When B$_3$Al$_4$NAs$_6$ [No. 160] is calculated with r2SCAN+rVV10 (remark: doubtful: it includes the strain energy of another functional's geometry), the E$_f$ is -0.22 eV/atom. When HfNiGe [No. 216] (in the unit cell of HfNiSn) is calculated with WC, the magnetization M is 0.00 μ_B/atom. We ran HSE06@PBE on ordered In$_{0.5}$Ga$_{1.5}$O$_3$ [No. 8] and found that its calculated bandgap energy is 3.21 eV. In the lab, In0.5Ga1.5O3 (alloy) shows a band gap of 4.55 eV (PLD film). We ran PET-OMat-S (machine-learned potential) on trititanium pentaoxide [No. 12] and found that its V/N is 11.1 Å³ per atom. In experiments on it, the volume is 10.93 Å³/atom (diffraction). When TaMo$_3$ [No. 123] (in the unit cell of WMo$_3$) is calculated with PW91, the average DOS within approximately ±0.2 eV of the Fermi level is 0.490 states/eV per atom. We ran DFT-PBEsol on Ga$_2$NP [No. 156] and found that its V/N is 15.5 Å³ per atom. When PbSrSn$_2$O$_6$ [No. 123] is calculated with DFT-r2SCAN, the compression modulus is 169 GPa. We ran DFT-PBE on YAg$_3$ [No. 225] (in the unit cell of YCd$_3$) and found that its average DOS within approximately ±0.2 eV of the Fermi level is 0.603 states/eV per atom, its avg. Fermi velocity v$_F$ is 6.084 10⁵ m/s, its Drude ħω_p (rms average over x, y and z) is 5.317 eV and its ρ × λ (directional average) is 12.26 10⁻¹⁶ Ω m². When Hf$_6$C$_5$N [No. 12] is calculated with PET-OMat-S (machine-learned potential), the E$_f$ is -1.19 eV/atom. We ran MACE-MPA-0 (machine-learned potential) on thallium gallium selenide [No. 23] and found that its V/N is 27.6 Å³ per atom. As measured, TlGaSe2 (I4/mcm) has a volume of 26.01 Å³/atom (diffraction). We ran r2SCAN0 on MnMgCl$_2$Br$_2$ [No. 12] and found that its largest on-site spin moment is 4.557 Bohr magnetons. We ran PBE+U on Sr$_2$Eu$_2$Zn$_3$Si$_5$ [No. 187] and found that its E$_f$ is -0.42 eV/atom. We ran DFT (LDA) on ordered MoS$_{1.5}$Se$_{0.5}$ [No. 25] and found that its calculated bandgap energy is 0.67 eV. Experiment gives MoS1.5Se0.5 (alloy, P63/mmc) an optical gap of 1.79 eV (1 layer, photoluminescence). When ordered W$_{0.5}$Mo$_{0.5}$Co$_3$ [No. 187] (uniaxial strain ε = +2% along [11-20]) is calculated with DFT-PBE, the average DOS within approximately ±0.2 eV of the Fermi level is 0.709 states/eV per atom, the electron spin polarization in an energy window around E$_F$ is -19.05 %, the largest on-site spin moment is 0.395 Bohr magnetons, the E$_{strain}$ is 4.953 meV atom⁻¹ and the uniaxial stress (tension positive) is 6.891 GPa. We ran DFT-PBEsol on InGa$_2$N$_3$ [No. 44] (under 1 GPa) and found that its calculated lowest direct band-gap energy E$_{dir}$ is 0.712 eV. When ordered Sc$_{0.2}$Ga$_{0.4}$Al$_{0.4}$N [No. 160] is calculated with SCAN, the V/N is 11.6 Å³ per atom. We ran DFT-PBE on lanthanum orthotantalate [No. 115] and found that its calculated bandgap energy is 2.05 eV. When In5AlN3As3 [Cm] (+1.5% uniaxial strain along [010]) is calculated with DFT-PBE, the V/N is 20.8 Å³ per atom. When CuSbCl$_4$ [No. 10] is calculated with DFT (LDA), the θ$_D$ from elastic constants is 195.4 K. We ran HSE06@PBE on K2Sn2Se5 [C2/c] and found that its calculated bandgap energy is 1.59 eV. We ran DFT (LDA) on α-sodium aluminum dioxide (remark: doubtful) and found that its hole effective mass (harmonic mean over directions) is 2.139 m0. When lead niobate [No. 146] (+0.5% (0001) biaxial strain) is calculated with GLLB-SC (remark: doubtful), the electron band mass is 4.67 m0. When 4H-SiC [P63mc] (-2.4% biaxial strain in the (0001) plane, other dimensions held) is calculated with GW (G₀W₀@PBE), the calculated bandgap energy is 2.91 eV. When unstrained SiC (4H, P63mc) is measured, the band gap is 3.2 eV (indirect). When SiC$_3$ [No. 115] (+1.5% (001) biaxial strain) is calculated with DFT-PBEsol, the unit-cell parameter a is 2.824 angstrom, the cell length c is 4.071 angstrom, the ρ$_{calc}$ is 3.279 g cm⁻³, the average nearest-neighbour interatomic distance is 1.700 angstrom, the minimum first-shell distance around C is 1.655 angstrom and the maximum first-shell C–neighbour separation r$_{max}$ is 1.835 angstrom. When hexagonal nickel monoselenide [No. 194] is calculated with WC, the average DOS within approximately ±0.2 eV of the Fermi level is 0.646 states/eV per atom and the avg. Fermi velocity v$_F$ is 4.085 10⁵ m/s. When cubic zinc fluorozirconate (in the unit cell of NiZrF$_6$) is calculated with DFT-HSE06, the calculated bandgap energy is 8.76 eV. We ran MACE-MPA-0 (machine-learned potential) on disilver sulfide [No. 63] (+2.4% (100) biaxial strain, out-of-plane dimension fixed) (remark: doubtful: it relaxed to a cell whose proportions differ from the given one's by over 8%) and found that its E$_{strain}$ is 3.458 meV atom⁻¹ and its average in-plane stress (σ$_{xx}$ + σ$_{yy}$)/2 (tensile > 0) is 0.998 GPa. When Ca$_3$Sc$_2$Mn$_{17}$Ge$_8$ [No. 38] is calculated with DFT-PBE, the unit-cell parameter a is 4.101 angstrom, the lattice parameter b is 24.80 angstrom and the cell length c is 9.214 angstrom. We ran MACE-MPA-0 (machine-learned potential) on CdSnS$_2$ [No. 123] (remark: without LO-TO splitting) and found that its ω$_{max}$(Γ) is 181 cm-1. When CdZnSe2 [P3m1] (-2% uniaxial strain along [1-100]) is calculated with DFT-PBEsol, the E$_{strain}$ is 1.797 meV atom⁻¹ and the uniaxial stress (tension positive) is -1.056 GPa. When gamma-trisilicon tetranitride (+1% (001) biaxial strain, out-of-plane dimension fixed) is calculated with DFT-r2SCAN, the calculated lowest direct band-gap energy E$_{dir}$ is 3.734 eV. When unstrained Si3N4 (c (cubic), Fd-3m) is measured, the band gap is 4.8 eV. We ran SevenNet-l3i5 (machine-learned potential) on ordered Hf$_{0.375}$Ti$_{0.625}$N [No. 115] and found that its V/N is 10.5 Å³ per atom.